Computed values

[rev-vdW-DF2] trigonal VWS2Se2 (space group P3m1), using the WMoS2Se2 cell parameters: mean density of states in a window of roughly ±0.2 eV centred on E_F = 0.322 states/eV per atom, spin polarization near E_F = -30.29 %, largest on-site spin moment = 0.715 Bohr magnetons
[SevenNet-0 (machine-learned potential)] Mo (space group Fm-3m): V/N = 16.2 Å³/atom; vs experimental value: Mo (Im-3m): volume 15.57 Å³/atom (diffraction)
[PBE+U] rhombohedral Mn4Cr3BaO12 (space group R-3): a = 10.63 Å, length of lattice vector c = 6.654 Å
[revPBE] tetragonal Pb2ZrBa3O9 (space group P4/mmm) (remark: doubtful: it includes the strain energy of another functional's geometry): E_form = -2.04 eV/atom
[r²SCAN] tetragonal SiGe (space group I-4m2): shear modulus (VRH average) = 62.77 GPa, Hill-averaged Young's modulus = 151.5 GPa, C11 = 179.2 GPa, C12 = 25.85 GPa, C13 = 54.23 GPa
[GGA-PBE] orthorhombic PdPtCo2 (space group Cmmm), +2% strain applied along the [001] axis: a = 5.361 Å, b = 7.372 Å, length of lattice vector c = 2.734 Å, theoretical density = 12.89 g/cm3, average nearest-neighbor distance = 2.657 Å, shortest Pt–neighbor distance in the first coordination shell = 2.657 Å
[MACE-MPA-0 (machine-learned potential)] hexagonal SnIn2CdO6 (space group P-6m2): V/N = 14.4 Å³/atom
[GGA-PBEsol] tetragonal Fe2BaP2 (space group I4/mmm), biaxial ε_∥ = -3%, (100) plane: mean density of states in a window of roughly ±0.2 eV centred on E_F = 0.478 states/eV per atom, E(ε) − E(0) = 19.00 meV per atom, mean biaxial stress (tension positive) = -6.008 GPa
[LDA+U] Hf3VS8 (space group P-3m1): net magnetization = 0.11 Bohr magnetons per atom
[MACE-MPA-0 (machine-learned potential)] CuCo2BiO4 (space group C2/m): V/N = 12.2 Å³/atom
[SevenNet-0 (machine-learned potential)] MgZnO2 (space group Pmn21): E_form = -2.07 eV/atom
[r²SCAN] cubic perovskite TiPbO3, external pressure of 4 GPa: V/N = 12.0 Å³/atom; vs experimental value: TiPbO3 (P4mm) at ambient pressure: volume 12.62 Å³/atom (298 K, diffraction)
[r²SCAN+D3(BJ)] cubic HgCl (space group Pm-3m): calculated band-gap energy = 0.00 eV; vs experimental value: HgCl (I4/mmm): band gap 3.5 eV
[r²SCAN] Sb (space group Pm-3m), at 2 GPa: Fermi velocity averaged over the Fermi surface = 16.81 10⁵ m/s
[PBE+U] melilite-type FeBa2Ge2O7: a = 8.586 Å, length of lattice vector c = 5.566 Å; vs experimental value: a = 8.475, c = 5.496 Å (melilite type, X-ray diffraction)
[LDA] tetragonal NbYO4 (space group P-4m2): E_form = -3.34 eV/atom
[GGA-PBE] NiAg2Hg (space group C2/m), +1.6% biaxial strain in the (100) plane, other dimensions held: calculated band-gap energy = 0.00 eV
[GFN1-xTB (tight binding)] monoclinic SnSi7 (space group Pm), biaxial ε_∥ = +0.75%, (100) plane: E(ε) − E(0) = 1.324 meV per atom, mean biaxial stress (tension positive) = 1.245 GPa
[GGA-PBE] rhombohedral TiSiC2 (space group R3m): lowest q = 0 optical phonon frequency ν_opt (minus sign if imaginary) = 165.1 1/cm
[LDA] rhombohedral CdCl2 (space group R-3m): V/N = 23.2 Å³/atom; vs experimental value: volume 24.94 Å³/atom (diffraction)
[GGA-PBEsol] orthorhombic NiRuGe2 (space group Pmn21) (remark: doubtful: it includes the strain energy of another functional's geometry): E_form = -0.33 eV/atom
[MS2] MoTaTe4, 2D sheet: E_vac − E_F = 5.12 eV
[GGA-PBEsol] Pb4SnSe5 (space group I4/mmm): V/N = 28.5 Å³/atom
[LDA] trigonal Sn2CuPt (space group P-3m1), biaxial ε_∥ = +1%, (0001) plane: mean density of states in a window of roughly ±0.2 eV centred on E_F = 0.359 states/eV per atom, Fermi velocity averaged over the Fermi surface = 9.422 10⁵ m/s, E(ε) − E(0) = 2.057 meV per atom, mean biaxial stress (tension positive) = 1.800 GPa